First-principles data

Co2AgAl2 in I4/mmm, No. 139 | SevenNet-l3i5 (machine-learned potential) (remark: doubtful: it relaxed to a cell whose proportions differ from the given one's by over 8%) | volume: 13.5 Å³ per atom
MgCd2Zn3O6 in P3m1 | MACE-MPA-0 (machine-learned potential) | volume: 13.8 Å³ per atom
Pb3Zr2S7 in I4/mmm, No. 139 | GGA-PBEsol | volume: 24.4 Å³ per atom
In2GaP3 in P3m1, +1.5% biaxial strain in the (0001) plane | GFN1-xTB (tight binding) | volume: 25.4 Å³ per atom
Cu in Im-3m | EAM (force field) | volume: 11.8 Å³ per atom; vs measured: Cu (Fm-3m): volume = 11.83 Å³/atom (diffraction)
NbSiO4 in Cmmm, No. 65, external pressure of 3 GPa | PET-OMAD-S (machine-learned potential) | volume: 9.6 Å³ per atom
WSTe in P-6m2, No. 187, +3% uniaxial strain parallel to [1-100] | PBE+D3(BJ) | volume: 20.8 Å³ per atom
BaCaF2I2 in R3m | SevenNet-l3i5 (machine-learned potential) | volume: 31.1 Å³ per atom
ordered In0.25Sc0.5Al0.25N in P-4m2, No. 115, -0.75% uniaxial strain parallel to [100] | GGA-PBE | volume: 13.9 Å³ per atom
ordered W0.8Mo0.2N in Cm, No. 8, +2% uniaxial strain parallel to [100] | r2SCAN meta-GGA | volume: 10.3 Å³ per atom
Ta3AlC2 MAX phase, biaxially strained by +2.4% in the (0001) plane | r2SCAN meta-GGA | volume: 13.6 Å³ per atom; vs measured: unstrained Ta3AlC2 (P63/mmc): volume = 13.32 Å³/atom (293 K, diffraction)
ordered Sn0.5Ge0.5 in P63mc, No. 186 | GGA-PBE | volume: 30.5 Å³ per atom
CrNO4 in Cmcm, No. 63 | DFT-LDA | volume: 12.1 Å³ per atom
cassiterite (SnO2) | SevenNet-0 (machine-learned potential) | volume: 12.6 Å³ per atom; vs measured: volume = 11.92 Å³/atom (diffraction)
PdNi3Ge2Si2 in Pm, No. 6, biaxially strained by -1% in the (001) plane | GGA-PBEsol | volume: 13.1 Å³ per atom
InAsO4 in Cmmm, No. 65 | GGA-PBE | volume: 11.5 Å³ per atom